Crystal; Symmetry; Case; Theory; Remark; Result; experiment
rhombohedral C₂MoSi; R3m; -; PET-MAD-S 1.6 (machine-learned potential); without LO-TO splitting; highest zone-center phonon frequency 768 cm-1; -
(001) monoclinic Ag₂Au₃In surface; P2/m; t_film = 19.2 Å; PET-OMAD-S (machine-learned potential); doubtful; surface energy 0.90 J/m2; -
heazlewoodite-type Ni₃Se₂; -; -; MACE-MPA-0 (machine-learned potential); -; volume 15.2 Å³/atom; volume 15.21 Å³/atom (diffraction)
monoclinic CsI₂KO₆; Pm; -; PBEsol+D3(BJ); doubtful: it includes the strain energy of another functional's geometry; formation energy -1.10 eV/atom; -
hexagonal C₉Ca₉Se₂Te; P6̄2m; -; MACE-MPA-0 (machine-learned potential); -; bulk modulus 65 GPa; -
CdSnO2; P1; neutral Sn vacancy (site 1 of 3), 24-atom cell; LAK; -; "net spin moment of the cell 0.002 μB; largest spin moment on one atom 0.000 μB"; -
(010) monoclinic IrLa₂MgO₆ surface; P2₁/c; t_film = 11.2 Å; DFT-HSE06; -; ionization energy 5.29 eV; -
(100) monoclinic Ge₂STe surface; P2₁/m; t_film = 11.5 Å; LAK; doubtful: it includes the strain energy of another functional's geometry; surface energy 0.02 J/m2; -
tetragonal RuSn₃Sr; I4mm; Al_Sn (6-fold site), 1-in-15 replacement; DFT-HSE06; -; substitution energy -0.08 eV; -
orthorhombic Ir₆NbTi₅; Immm; neutral V_Ir (next to 5 Ir, 2 Nb and 6 Ti), 24-site supercell, all Δμ = 0 relative to the elemental phases; DFT-HSE06; doubtful: it includes the strain energy of another functional's geometry; formation energy 3.75 eV; -
(100) tetragonal Ta₈Zn surface; I4/mmm; t_film = 9.6 Å; PET-OMat-S (machine-learned potential); -; surface energy 2.71 J/m2; -
rhombohedral O₃OsTl; R3̄; -; DFT-HSE06; -; calculated band gap 0.23 eV; -
MnPdO4; C2/m; sheet, 2 layers; HISS; not the ground state; mean electron effective mass 0.72 m_e; -
M-type GdO₄Ta; C2/c; Ni_Ta, 1-in-4 replacement; DFT-PBEsol; -; "lattice constant a 6.866 Å; lattice constant b 10.92 Å; lattice constant c 4.983 Å; mean distance from the doped site to its 4 nearest neighbours 1.835 Å; change in volume per atom -2.326 %"; -
trigonal BGaPSb; P3m1; Si_P, 1-in-9 replacement; DFT-HSE06; -; "calculated widest gap near the Fermi level 0.987 eV; calculated gap between filled and empty levels 0.000 eV"; -
(100) tetragonal AgAl₂Cu₂ surface; P4/mbm; t_film = 10.7 Å; DFT-HSE06; doubtful; work function 4.43 eV; -